[DFT-PBE] bcc iron in Im-3m, no. 229: average DOS within approximately ±0.2 eV of the Fermi level = 0.966 states/eV per atom, Fermi velocity averaged over the Fermi surface = 3.966 10⁵ m/s, spin polarization P close to the Fermi level = 45.80 %, largest single-site spin moment (m_max) = 2.201 μB, ħω_p (directional average) = 6.700 eV, ρ × λ (directional average) = 5.421 10⁻¹⁶ Ω m² [experiment: ordered moment 2.2 μB (for Fe, by neutron scattering), plasma energy 4.09 eV (by Drude fit to optical constants)]
[DFT (LDA)] rhombohedral intermetallic TiNbRu4Al2 in R-3m, no. 166, +0.5% biaxial strain in the (0001) plane: average DOS within approximately ±0.2 eV of the Fermi level = 0.553 states/eV per atom
[DFT-PBEsol] Ca2InSb in Amm2: average DOS within approximately ±0.2 eV of the Fermi level = 0.677 states/eV per atom, Fermi velocity averaged over the Fermi surface = 3.645 10⁵ m/s
[LAK] WReS2Se2 in R3m: average DOS within approximately ±0.2 eV of the Fermi level = 0.475 states/eV per atom
[DFT-PBEsol] C54 TiSi2 in Fddd: average DOS within approximately ±0.2 eV of the Fermi level = 0.363 states/eV per atom
[DFT-PBE] BaIn4Si3 in P4/mmm: average DOS within approximately ±0.2 eV of the Fermi level = 0.468 states/eV per atom
[DFT (r2SCAN)] cubic intermetallic LaZn in Pm-3m, no. 221, on the lattice of YZn: average DOS within approximately ±0.2 eV of the Fermi level = 0.865 states/eV per atom, Fermi velocity averaged over the Fermi surface = 5.087 10⁵ m/s
[PBE+D3(BJ)] cubic intermetallic KBi2 in Fd-3m, no. 227 (remark: doubtful): average DOS within approximately ±0.2 eV of the Fermi level = 0.622 states/eV per atom